Cs4TlI4Cl (I4) (-1.6% uniaxial strain along [100]) was studied in LAK, where its calculated direct band gap equals 3.990 eV.

Within PBEsol, HgMgP$_{4}$Pb$_{2}$ (I$\bar{4}$) (remark: without LO-TO splitting) is found to have a highest optical phonon frequency at Γ of 353 cm-1.

Within LDA, silicon(IV) chloride (I$\bar{4}$3m) is found to have a calculated direct band gap of 6.184 eV.

YInSTe (R3m) was studied in N12-SX, where its calculated band gap E$_{g}$ equals 1.63 eV.

Within r²SCAN, MnNa$_{2}$S$_{4}$Sn (I$\bar{4}$) (+3% biaxial strain in the (001) plane) is found to have a Γ-point frequency of the computational cell's topmost phonon branch of 351.7 cm-1, a largest atomic spin magnetic moment of 4.340 μ_B, a strain energy E$_{s}$ of 2.820 meV/atom and an average in-plane stress (σ$_{xx}$ + σ$_{yy}$)/2 (tensile > 0) of 0.658 GPa.

Nb$_{6}$NiRh (Pm$\bar{3}$) was studied in HSE06, where its Poisson's ratio (Hill) equals 0.315, its longitudinal wave speed c$_{L}$ in a polycrystal equals 6.007 km s⁻¹, its transverse elastic wave velocity in the polycrystal equals 3.120 km s⁻¹ and its Debye temperature from elastic constants equals 408.6 K.

Within r²SCAN, Zn4TaPN6 (Cm) is found to have a calculated band gap E$_{g}$ of 2.73 eV.

Within r2SCAN+SOC, niobium digermanide (I4/mmm) (on the lattice of VGe2) is found to have a DOS near E$_{F}$ (about ±0.2 eV) of 0.263 states/eV per atom and a Fermi-surface average of v$_{F}$ of 7.665 10⁵ m/s.

As measured, LuPO4 (I41/amd) at ambient pressure has a highest zone-centre phonon of 1067 cm⁻¹ (295 K, micro-Raman). zircon-type LuPO4 (I41/amd) (at 4 GPa) was studied in r²SCAN (remark: without LO-TO splitting), where its highest optical phonon frequency at Γ equals 1090 cm-1.

RbLi2Bi (R-3m) was studied in WC, where its E$_{form}$ equals -0.53 eV atom⁻¹.

Within PBEsol, BaIn$_{2}$Y (P4/mmm) (remark: without LO-TO splitting) is found to have a highest optical phonon frequency at Γ of 127 cm-1.

Cd$_{4}$SbSn (P4/mmm) (on the lattice of Mg4SnSb) was studied in HSE06, where its DOS near E$_{F}$ (about ±0.2 eV) equals 0.340 states/eV per atom.

6H-carborundum (+1.6% biaxial strain in the (0001) plane) was studied in PET-OMat-S (machine-learned potential), where its strain energy E$_{s}$ equals 9.216 meV/atom and its average in-plane stress (σ$_{xx}$ + σ$_{yy}$)/2 (tensile > 0) equals 8.492 GPa.

Within PET-OMAD-S (machine-learned potential), AsBiO$_{6}$Sr (P312) (-1.2% biaxial strain in the (0001) plane) is found to have a strain energy E$_{s}$ of 3.373 meV/atom and an average in-plane stress (σ$_{xx}$ + σ$_{yy}$)/2 (tensile > 0) of -3.205 GPa.

Within LDA, CaCu$_{2}$S$_{4}$Si (I$\bar{4}$2m) is found to have a mean atomic volume of 18.7 Å3/atom.

In the lab, AgNO3 (Pbca) shows a formation enthalpy of -124.39 kJ/mol (298.15 K). Within PBEsol, lunar caustic (R3c) is found to have an E$_{form}$ of -0.32 eV atom⁻¹.

Within PBEsol, CaSe$_{4}$Sr$_{3}$ (Pm$\bar{3}$m) is found to have a longitudinal wave speed c$_{L}$ in a polycrystal of 4.418 km s⁻¹, a transverse elastic wave velocity in the polycrystal of 2.602 km s⁻¹ and a Debye temperature from elastic constants of 280.4 K.

As$_{2}$Ca$_{2}$Sr (P$\bar{3}$m1) was studied in r²SCAN, where its C$_{13}$ equals 27.17 GPa, its C$_{33}$ equals 49.17 GPa, its C$_{44}$ equals 32.63 GPa, its Poisson's ratio (Hill) equals 0.258, its longitudinal wave speed c$_{L}$ in a polycrystal equals 4.547 km s⁻¹ and its transverse elastic wave velocity in the polycrystal equals 2.597 km s⁻¹.

Within rVV10, rhombohedral dibismuth tritelluride (R$\bar{3}$m) (-1.5% uniaxial strain along [11-20]) is found to have a strain energy E$_{s}$ of 1.145 meV/atom and a uniaxial stress σ (positive in tension) of -0.678 GPa.

COZr$_{2}$ (R$\bar{3}$m) (-1% uniaxial strain along [0001]) was studied in AM05, where its DOS near E$_{F}$ (about ±0.2 eV) equals 0.292 states/eV per atom, its Fermi-surface average of v$_{F}$ equals 6.989 10⁵ m/s, its strain energy E$_{s}$ equals 1.039 meV/atom and its uniaxial stress σ (positive in tension) equals -2.475 GPa.

Experimentally, ZnS (P63mc) has a volume of 19.81 Å³/atom (diffraction). zinc monosulfide (P4$_{2}$/mnm) was studied in PET-OMAD-S (machine-learned potential), where its mean atomic volume equals 20.2 Å3/atom.

Within HSE06, silver thioaluminate (C2/c) (remark: doubtful: it relaxed to a cell whose proportions differ from the given one's by over 8%; without LO-TO splitting) is found to have a highest optical phonon frequency at Γ of 510 cm-1.

AlGaPSb (Pmm2) (+3% biaxial strain in the (010) plane) was studied in r²SCAN, where its strain energy E$_{s}$ equals 19.15 meV/atom and its average in-plane stress (σ$_{xx}$ + σ$_{yy}$)/2 (tensile > 0) equals 4.056 GPa.

As measured, unstrained TiNBr (Pmmn) has a volume of 18.26 Å³/atom (diffraction). Within MACE-MPA-0+D3(BJ) (machine-learned potential), TiNBr (R-3m) (-3% uniaxial strain along [11-20]) is found to have a mean atomic volume of 16.7 Å3/atom.

AgCl$_{6}$Na$_{2}$Rh (R3) was studied in PBEsol, where its E$_{form}$ equals -1.11 eV atom⁻¹.

Ni3Ga (I4/mmm) was studied in PBEsol, where its basal-plane resistivity scaling figure of merit (ρ$_{0λ}$) equals 10.05 10⁻¹⁶ Ω m² and its ρλ figure of merit for c-axis transport equals 6.077 10⁻¹⁶ Ω m².

As measured, ZnTe (zinc blende, F-43m) has a highest zone-centre phonon of 177 cm⁻¹ (single crystal, 300 K, off-resonance Raman). zinc telluride (P6$_{4}$22) was studied in BEEF-vdW (remark: without LO-TO splitting), where its highest optical phonon frequency at Γ equals 170 cm-1.

Within mBEEF, IrLiSnTi (F$\bar{4}$3m) is found to have an electron effective mass m* of 0.92 m0.

Cu$_{4}$MgMnS$_{8}$Si$_{2}$ (Pm) was studied in DD-r2SCANH, where its largest atomic spin magnetic moment equals 4.464 μ_B.

Cu$_{2}$S$_{3}$Si (Imm2) was studied in HSE06 (remark: doubtful), where its directional harmonic mean hole mass ⟨1/m$_{h}$*⟩⁻¹ equals 1.060 m0.

Within PET-MAD-S 1.6 (machine-learned potential), Ir$_{6}$MoZr (P4/mmm) is found to have a mean atomic volume of 14.9 Å3/atom.

indium oxide chloride (Pmmn) was studied in r2SCAN+D3(BJ), where its mean atomic volume equals 19.5 Å3/atom.